Q: What does PBEsol give for calcite-type GaBO3 in R-3c (remark: without LO-TO splitting)?
A: The maximum zone-center phonon frequency (no LO-TO splitting) is 1232 cm⁻¹.

Q: What does PBEsol give for α-hafnium (remark: without LO-TO splitting)?
A: The maximum zone-center phonon frequency (no LO-TO splitting) is 102 cm⁻¹.

Q: What does PBEsol give for ZnAl2Se4 (zinc aluminum selenide) in No. 82 (remark: without LO-TO splitting)?
A: The maximum zone-center phonon frequency (no LO-TO splitting) is 373 cm⁻¹.

Task: estimate the PET-OMAD-S (machine-learned potential) result for HfTi2C3 in I4/mmm (remark: without LO-TO splitting).
Answer: maximum zone-center phonon frequency (no LO-TO splitting) 681 cm⁻¹

Q: What does PBEsol give for ordered Sc0.5In0.5N in No. 156 (remark: without LO-TO splitting)?
A: The maximum zone-center phonon frequency (no LO-TO splitting) is 561 cm⁻¹.

Q: What does PET-OMAD-S (machine-learned potential) give for chalcopyrite lithium gallium selenide (remark: without LO-TO splitting)?
A: The maximum zone-center phonon frequency (no LO-TO splitting) is 352 cm⁻¹.

Task: estimate the PBEsol result for PtAg3 in No. 47 (remark: without LO-TO splitting).
Answer: maximum zone-center phonon frequency (no LO-TO splitting) 186 cm⁻¹

Q: What does PBEsol give for TiCu2Al in No. 225 (remark: without LO-TO splitting)?
A: The maximum zone-center phonon frequency (no LO-TO splitting) is 293 cm⁻¹.

Task: estimate the PBEsol result for Ta3TiC2 in No. 156 (remark: without LO-TO splitting).
Answer: maximum zone-center phonon frequency (no LO-TO splitting) 667 cm⁻¹

Task: estimate the PET-OMAD-S (machine-learned potential) result for rock-salt HfB in Fm-3m (remark: without LO-TO splitting).
Answer: maximum zone-center phonon frequency (no LO-TO splitting) 494 cm⁻¹

Q: What does PBEsol give for GaSbBP3 in P3m1 (remark: without LO-TO splitting)?
A: The maximum zone-center phonon frequency (no LO-TO splitting) is 654 cm⁻¹.

Task: estimate the PET-OMAD-S (machine-learned potential) result for α-potassium bifluoride (remark: without LO-TO splitting).
Answer: maximum zone-center phonon frequency (no LO-TO splitting) 1630 cm⁻¹
Experimentally, it has a highest zone-centre phonon of 1450 cm⁻¹ (infrared absorption between 90 and 293 K).

Q: What does PET-OMAD-S (machine-learned potential) give for Nb2VCN2 in No. 107 (remark: without LO-TO splitting)?
A: The maximum zone-center phonon frequency (no LO-TO splitting) is 658 cm⁻¹.

Task: estimate the LDA result for Li2CP2 in No. 139 (remark: without LO-TO splitting).
Answer: maximum zone-center phonon frequency (no LO-TO splitting) 1252 cm⁻¹

Task: estimate the PBEsol result for ScAuSn in No. 194 (remark: without LO-TO splitting).
Answer: maximum zone-center phonon frequency (no LO-TO splitting) 244 cm⁻¹

Q: What does PBEsol give for ordered AlAs0.5P0.5 in No. 166 (remark: without LO-TO splitting)?
A: The maximum zone-center phonon frequency (no LO-TO splitting) is 326 cm⁻¹.

Q: What does PBEsol give for AlB2-type niobium diboride (at 2 GPa) (remark: without LO-TO splitting)?
A: The maximum zone-center phonon frequency (no LO-TO splitting) is 826 cm⁻¹.

Task: estimate the PBEsol result for rock salt strontium selenide in No. 225 (at 4 GPa) (remark: without LO-TO splitting).
Answer: maximum zone-center phonon frequency (no LO-TO splitting) 159 cm⁻¹
When SrSe (Fm-3m) at ambient pressure is measured, the zone-centre TO phonon is 141 cm⁻¹.

Task: estimate the PET-OMat-S (machine-learned potential) result for α-LiAlO2 in R-3m (-4.5% uniaxial strain along [0001]) (remark: without LO-TO splitting).
Answer: maximum zone-center phonon frequency (no LO-TO splitting) 717 cm⁻¹

Task: estimate the PBEsol result for TiMo in No. 221 (remark: without LO-TO splitting).
Answer: maximum zone-center phonon frequency (no LO-TO splitting) 249 cm⁻¹

Q: What does PET-MAD-S 1.6 (machine-learned potential) give for Na3VSe4 in No. 217 (remark: without LO-TO splitting)?
A: The maximum zone-center phonon frequency (no LO-TO splitting) is 357 cm⁻¹.

Q: What does PBEsol give for half-Heusler lithium zinc arsenide (-1% biaxial strain in the (001) plane) (remark: without LO-TO splitting)?
A: The maximum zone-center phonon frequency (no LO-TO splitting) is 342 cm⁻¹.

Task: estimate the PBEsol result for InGa2Sb3 in No. 119 (remark: without LO-TO splitting).
Answer: maximum zone-center phonon frequency (no LO-TO splitting) 209 cm⁻¹

Task: estimate the GFN1-xTB (tight binding) result for alpha-tin in No. 227 (-3% biaxial strain in the (001) plane) (remark: without LO-TO splitting).
Answer: maximum zone-center phonon frequency (no LO-TO splitting) 224 cm⁻¹
Experimentally, Sn (diamond cubic (alpha-Sn), Fd-3m) has a highest zone-centre phonon of 198 cm⁻¹ (film, 300 K, Raman spectroscopy).

Q: What does PBE give for CaO (calcium oxide) (remark: without LO-TO splitting)?
A: The maximum zone-center phonon frequency (no LO-TO splitting) is 257 cm⁻¹.
When it is measured, the highest zone-centre phonon is 295 cm⁻¹ (infrared dielectric response).

Task: estimate the PBEsol result for BaCu2Se2 in No. 139 (remark: without LO-TO splitting).
Answer: maximum zone-center phonon frequency (no LO-TO splitting) 184 cm⁻¹

Q: What does MACE-MPA-0 (machine-learned potential) give for Zr2TaNbN4 in P-6m2 (remark: without LO-TO splitting)?
A: The maximum zone-center phonon frequency (no LO-TO splitting) is 623 cm⁻¹.

Task: estimate the r²SCAN result for rock-salt TaC in Fm-3m (at 10 GPa) (remark: without LO-TO splitting).
Answer: maximum zone-center phonon frequency (no LO-TO splitting) 572 cm⁻¹

Task: estimate the PBEsol result for rock-salt ZrN in Fm-3m (at 5 GPa) (remark: without LO-TO splitting).
Answer: maximum zone-center phonon frequency (no LO-TO splitting) 519 cm⁻¹

Q: What does r²SCAN give for Ti in P6/mmm (at 8 GPa) (remark: without LO-TO splitting)?
A: The maximum zone-center phonon frequency (no LO-TO splitting) is 250 cm⁻¹.

Q: What does MEAM (force field) give for B1 niobium carbide (+0.8% biaxial strain in the (111) plane) (remark: without LO-TO splitting)?
A: The maximum zone-center phonon frequency (no LO-TO splitting) is 536 cm⁻¹.
When unstrained NbC (Fm-3m) is measured, the zone-centre TO phonon is 17 THz (zone-centre optical mode, TO and LO not distinguished).

Q: What does PBEsol give for galena (lead sulfide) (at 4.5 GPa) (remark: without LO-TO splitting)?
A: The maximum zone-center phonon frequency (no LO-TO splitting) is 113 cm⁻¹.
Experiment gives PbS (Fm-3m) at ambient pressure a highest zone-centre phonon of 65.04 cm⁻¹ (300 K, zone-centre TO phonon).